DFT results

trigonal TaCrN₂ (P3m1), FM spin arrangement by SCAN => magnetic moment 0.36 μB/atom
rhombohedral CoPd (R3̄m) by PW91 => magnetic moment 1.08 μB/atom [measured: CoPd (alloy, Fm-3m): saturation moment per atom = 1.165 μB (magnetic induction)]
cubic Pt₃Fe (Pm3̄m), constrained to the Ni₃Fe lattice by GGA-PBE => magnetic moment 0.81 μB/atom [measured: unstrained Pt3Fe (disordered, Fm-3m): saturation moment per atom = 1 μB (disordered by plastic deformation, 24.9 at.% Fe)]
monoclinic K₄Eu₂SnBi₄ (Cm) by PBE+U => magnetic moment 0.64 μB/atom
trigonal RuRhCo₂ (P3m1) by vdW-DF-cx => magnetic moment 0.72 μB/atom
orthorhombic FeCo₂NiB₂ (Fmm2) by GGA-PBEsol => magnetic moment 0.65 μB/atom
Heusler FeCo2In (Fm-3m), at 6 GPa by GGA-PBE => magnetic moment 1.28 μB/atom
orthorhombic Fe₂CoPd (Pmmm), -1% (010) biaxial strain by GGA-PBEsol => magnetic moment 1.91 μB/atom
cubic strontium copper tungstate (Sr₂CuWO₆) (Fm3̄m) by SCAN => magnetic moment 0.10 μB/atom
orthorhombic PtNi₃ (Cmmm) by GGA-PBE => magnetic moment 0.55 μB/atom [measured: Ni0.75Pt0.25 (alloy): saturation moment per atom = 0.44 μB]
tetragonal TiVO₄ (I4̄m2), biaxially strained by +3.6% in the (001) plane, cell otherwise fixed by LDA => magnetic moment 0.14 μB/atom
tetragonal TiTaCo₆ (P4/mmm), +3% (100) biaxial strain by GGA-PBE => magnetic moment 0.56 μB/atom
La2RuScO6 (P4/mmm) by HSEsol (remark: doubtful) => magnetic moment 0.10 μB/atom
orthorhombic MnFePt₃Ni₃ (Pmm2) by vdW-DF => magnetic moment 1.22 μB/atom
tetragonal MnNi₃ (P4/mmm) by GGA-PBE (remark: not the ground state) => magnetic moment 0.81 μB/atom [measured: MnNi3 (Cu3Au type, Pm-3m): saturation moment per atom = 1.1 μB (0 K, ordered state)]
orthorhombic Y₃Fe₃Ga₈ (Immm) by GGA-PBE => magnetic moment 0.00 μB/atom